Computed values

| crystal | symmetry | case | expt. | functional | remark | result |
|---|---|---|---|---|---|---|
| LaMg2Bi2 | P-3m1, no. 164 | - | - | r2SCAN, for the best-conducting or the mean polarisation | above a zero of ε1 at 1.16 eV that is too damped to count | energy ħω_pl of the lowest plasma resonance (highest-conductivity or mean polarisation) 11.82 eV |
| Cd2ZnSe3 | Imm2, no. 44 | (100)-oriented surface | - | r2SCAN meta-GGA | - | valence band maximum below the vacuum level 5.93 eV |
| CdClF | R-3m | - | - | r2SCAN+rVV10 | - | calculated minimum vertical gap of the isolated monolayer minus its band gap 0.00 eV; IP of the freestanding monolayer 8.51 eV; vacuum potential step across an isolated monolayer 0.00 eV; calculated bulk-to-monolayer band-gap widening 0.29 eV; isolated-layer net areal moment density m/A 0 μB per nm² |
| Ni6BeSi | P4/mmm, no. 123 | - | - | r2SCAN meta-GGA | - | shear elastic modulus 105 GPa; tensile modulus 273 GPa |
| HfGe2 | Cmcm | (131) surface | - | r2SCAN meta-GGA | - | E_surf 1.20 J m-2 |
| HoNiGe3 | Cmmm, no. 65 | - | - | anisotropic Eliashberg theory in r2SCAN | - | anisotropic Eliashberg Tc (r2SCAN) 0.9 K |
| Zn2PN3 | Cmc21 | - | band gap = 3.8 eV (powder, 295 K, diffuse reflectance) | G0W0 with the Wannier-Mott model (from r2SCAN) | estimated for the indirect exciton, with the direct one at 5.10 eV, and with the binding by the Wannier-Mott model | calculated Eg^opt (G0W0+BSE) 4.26 eV |
| Mg3TiNi2 | Fd-3m | - | - | anisotropic Eliashberg theory in r2SCAN | - | anisotropic Eliashberg Tc with the r2SCAN functional (incl. SOC correction, if any) 0.0 K |
| Ti6CO2 | P-31m, no. 162 | - | - | r2SCAN meta-GGA | - | magnetization M 0.00 μB per atom |
| L12 FePd3 | Pm-3m | (221) surface | - | r2SCAN meta-GGA | - | E_surf 1.80 J m-2 |
| Fe5GaAl2 | I4/mmm | - | - | r2SCAN+DMFT at 600 K with a fixed double counting | - | relative resistivity variation (assumed scattering rate 1/τ → 0.1/τ) 23 %; DMFT-calculated S²/ρ in the PM phase at 600 K 3.7 μW/(cm K²); electronic thermal conductivity κe in the paramagnetic state at 600 K from DMFT 10.6 W/(m·K) |
| LaHgAl | C2/m, no. 12 | - | - | the Boltzmann equation for a metal (r2SCAN, scaled by Ziman's formula, with PBEsol's spin-orbit correction) | - | r2SCAN Ziman electron-phonon resistivity at 77 K, SOC-corrected where applicable 12.09 uOhm cm |
| Ba3Pd4Sb4 | C2/m | - | - | r2SCAN meta-GGA | - | density 7.26 g/cm3; signed distance to the hull of all other phases (positive above) -5 meV per atom; E_coh per atom 3.93 eV atom⁻¹; total density of states (TDOS) at EF 0.45 per eV per atom |
| RbInBr4 | Pnna, no. 52 | - | - | a calculation of effective masses (r2SCAN on HSE06's structure, without spin-orbit coupling) | - | magnitude of the exchange splitting of the conduction band edge 0.00 eV; energy separation to the next conduction band at the CBM 0.39 eV; minimum energy spacing between the highest and second-highest valence bands near the band edge 0.00 eV; effective hole mass mh* along the direction of smallest mass 2.70 mₑ; effective hole mass mh* along the direction of largest mass 12.02 mₑ; energy separation between the VBM and the opposite-spin valence band edge 0.00 eV |
| AgMg2GaS4 | Pmn2_1, no. 31 | bands: hse06, direction: fastest, kelvin: 300, field: 100, length: 50 | - | ensemble Monte Carlo (on r2SCAN's valleys corrected by HSE06) | - | peak drift velocity vp of electrons 1.79 10⁷ cm/s; field strength at which the electron drift velocity rises to 90% of its maximum 77 kV/cm; field strength at which the electron drift velocity vd peaks 100 kV/cm; drop in electron drift velocity from its peak to its value at twice the peak field 34 %; drift velocity of electrons in an electric field of 100 kV/cm 1.79 10⁷ cm/s; average carrier energy for electrons under a 100 kV/cm applied field 0.259 eV |
| A15 Zr3Au | Pm-3n, no. 223 | (321)-oriented surface | - | r2SCAN+rVV10 | - | workfunction 3.55 eV |